Computed values

With PBEsol, we obtain for Pd8SeS (space group P-4) a V/N of 14.9 Å³/atom.

With PBEsol, we obtain for ZnBe2S3 (space group Cc) a V/N of 15.8 Å³/atom.

With PBEsol, we obtain for Pt6CoCr (space group P4mm, tetragonal) a V/N of 14.2 Å³/atom.

Calculations on Ti2Cu3 (space group P4/nmm) (+3.6% biaxial strain in the (001) plane) with EAM (force field) yield a V/N of 14.5 Å³/atom. Experiment gives unstrained Ti2Cu3 (P4/nmm) a volume of 13.67 Å³/atom (diffraction).